HSE06@PBE predicts that ordered Zn0.5Cd0.5SnO3 (space group R3) has a calculated band gap Eg of 2.64 eV. MEAM (force field) predicts that NiPt (space group R-3m) (under uniaxial strain of -1.2% in the [0001] direction) has a strain energy Es of 1.317 meV/atom and a uniaxial stress (tension positive) of -2.665 GPa. PBE predicts that 3C-AlN ((111) plane strained biaxially by +2%, remaining dimensions unchanged) has a total (electronic + ionic) dielectric constant of 9.1. Measurements on AlN (F-43m) find a static permittivity of 8.07 (film, from the ellipsometric dielectric function). TPSS predicts that BiScO3 (space group R3m) (remark: doubtful: it includes the strain energy of another functional's geometry) has a formation energy from the elements of -2.40 eV/atom.